DFT results

PbF2 (Fm-3m) / r2SCAN / cell volume per atom: 17.3 Å³/atom [observed: volume 17.38 Å³/atom (diffraction)]
Sc$_{2}$SnSb (#166) / r2SCAN / cell volume per atom: 25.5 Å³/atom
titanium(III) fluoride (#15) / r²SCAN+U+rVV10 / cell volume per atom: 12.9 Å³/atom [observed: TiF3 (R-3c): volume 14.53 Å³/atom (diffraction)]
In$_{3}$VO$_{6}$ (#148) / r²SCANh / cell volume per atom: 12.3 Å³/atom
Fe$_{3}$Pt$_{5}$ (#72) / r2SCAN / cell volume per atom: 14.4 Å³/atom
gamma-Ba$_{4}$Ta$_{2}$O$_{9}$ (#176) / r2SCAN / cell volume per atom: 17.7 Å³/atom [observed: volume 17.83 Å³/atom (diffraction)]
HfZrSb (Pnma) / r2SCAN / cell volume per atom: 22.3 Å³/atom
A15 Ti$_{3}$Pd / OFR2 / cell volume per atom: 15.8 Å³/atom
CsCo3O6 (C2/m) / r²SCAN+U / cell volume per atom: 14.5 Å³/atom
RbYO$_{2}$ (#166) / r2SCAN / cell volume per atom: 17.1 Å³/atom
Tb$_{3}$Rh$_{7}$Si$_{4}$ (#12) / r2SCAN / cell volume per atom: 16.2 Å³/atom
Mg$_{2}$VO$_{4}$ (#141) / r²SCANh / cell volume per atom: 10.2 Å³/atom
Li$_{3}$Rh$_{2}$Sn$_{3}$ (#160) / r2SCAN / cell volume per atom: 16.4 Å³/atom
LiCoCrO4 (Imma) / r²SCAN+U / cell volume per atom: 9.6 Å³/atom
LiNi$_{2}$O$_{4}$ (#74) / HSE06 / cell volume per atom: 9.1 Å³/atom
Mn$_{2}$AsO$_{2}$(PO$_{4}$) (#62) / r²SCAN+U / cell volume per atom: 12.8 Å³/atom